Simulation summary

compound & space group & system & expt. & theory & remark & result \\
\hline
manganese bismuth(10-10) slab & P6$_3$/mmc, no. 194 & 14.9 Å film & - & SevenNet-0 (machine-learned potential) & - & γ$_{surf}$ 0.61 J m⁻² \\
β-InSe & P63/mmc & sheet, 1 layer & InSe (layered, R3m): electron affinity 4.45 eV (few layers) & r²SCAN+D3(BJ) & - & CBM depth below vacuum 4.28 eV \\
tin(IV) fluoride & I4/mmm, no. 139 & - & a = 4.048, c = 7.93 Å (SnF4 type) & r²SCAN+D3(BJ) & doubtful & length of lattice vector c 7.767 Å \\
TiC$_2$O$_6$ & C222, no. 21 & - & - & DFT (PBE) & - & m$_h$* (harmonic average over directions) 2.150 mₑ; highest phonon frequency at q = 0 for the cell used in the calculation 1196 1/cm \\
hafnium silicate(110) slab & F-43m, no. 216 & 11.6 Å film & - & DFT (PBEsol) & - & valence band maximum below the vacuum level 5.50 eV \\
Sb4SSe2Te3 & Cm & sheet, 2 layers & - & PBE+D3(BJ) & doubtful & CBM depth below vacuum 4.29 eV \\
Cs2NaGaCl6 & R-3m & - & - & DFT (PBE) & - & m$_h$* (harmonic average over directions) 2.494 mₑ \\
TaSi2 & P3212 & Ge substituting for Si, 1 in 18 & - & DFT (PBE) & - & density of states N(E) averaged over approximately E$_F$ ± 0.4 eV 0.300 states/eV per atom \\
Cd$_4$Te$_3$S & P-43m, no. 215 & - & - & PBEsol+D3(BJ) & - & transverse acoustic velocity v$_T$ in polycrystalline form 1.384 km s⁻¹; Debye temperature derived from elastic moduli 148.3 K \\
AlGaN2 & P-4m2 & neutral Al vacancy, 32-atom cell, from the pure elements & - & DFT (r2SCAN) & doubtful: the cell, or its vacuum, may be too small for this result & energy of formation 8.91 eV \\
CoAuSe4 & P21/c & (010) surface, 9.0 Å film & - & SevenNet-l3i5 (machine-learned potential) & - & γ$_{surf}$ 0.14 J m⁻² \\
WKN$_2$F & Pmmm, no. 47 & - & - & DFT (LDA) & - & density of states N(E) averaged over approximately E$_F$ ± 0.4 eV 0.299 states/eV per atom \\
AlBaSi(11-20) slab & P-6m2, no. 187 & 6.4 Å film & - & PET-MAD-S 1.6 (machine-learned potential) & - & γ$_{surf}$ 0.90 J m⁻² \\
W2MoN3 & P3m1 & In substituting for Mo (site 2 of 2), 1 in 8 & - & DFT (PBEsol) & - & density of states N(E) averaged over approximately E$_F$ ± 0.4 eV 0.635 states/eV per atom \\
AlIn$_3$Mg$_2$O$_8$ & R-3m, no. 166 & neutral indium-site vacancy, 28-atom cell, from the pure elements & - & PET-OMat-S (machine-learned potential) & - & energy of formation 7.64 eV \\
BiSbSeTe2 & Pm & sheet, 1 layer & - & PBE+D3(BJ) & - & mean nearest-neighbour distance 2.950 Å; thickness between the outermost atoms 7.531 Å; unit-cell parameter a 4.214 Å; cell length b 7.295 Å \\